Compound, Space group, Case, Functional, Remark, net magnetic moment μ [Bohr magnetons per atom], lab value
Ag₃Co₂Cu₃, Amm2, +3% shear deformation between [010] and [001], GGA-PBEsol, -, 0.4, -
Fe2ZnSi, P4/mmm, -, WC, -, 0.3, -
Sr3Ru2O7, I4/mmm, -, r²SCAN+D3(BJ), -, 0.3, -
FeGaLa₃S₇, P6₃, opposite spins on successive (0001) layers, GGA-PBEsol, -, 0.0, -
rock salt BiU, -, -, HSE, -, 1.5, -
Cu₄Ni₃Ru, Cmm2, +1.12% shear deformation between [010] and [100], HSE, -, 0.5, -
CoMo₁₅, Pm3̄m, [111] axis strained uniaxially by -0.75%, GGA-PBEsol, -, 0.1, -
Fe₂Pd₇, P6̄2m, same cell size and shape as Fe₂Ni₇, r²SCAN, -, 0.9, -
TiRu6Ge6, P6/mmm, on the lattice of TiCo6Ge6, HISS, -, 0.3, -
H6NiO3F3, R3m, -, vdW-DF-C09, -, 0.1, -
quaternary Heusler CoMnRhSn, -, -, r²SCAN, -, 1.3, "saturation moment per atom = 1.208 μB (5 K, SQUID magnetometry)"
Fe₂Ir₃, C2/m, magnetic configuration: parallel, DFT-LDA, -, 0.7, -
γ′-Co₄N, -, -, r²SCAN, -, 1.3, -
CoTi, Pm3̄m, [111] axis strained uniaxially by -3.6%, PBEsol+SOC, doubtful, 0.3, -
S₈SnVW₂, Imm2, "ε_biax = -2.25% in the (010) plane, all other strains zero", r²SCAN+D3(BJ), -, 0.1, -
CrKO₆Te, P312, at a pressure of 5 GPa, GGA-PBEsol, -, 0.1, -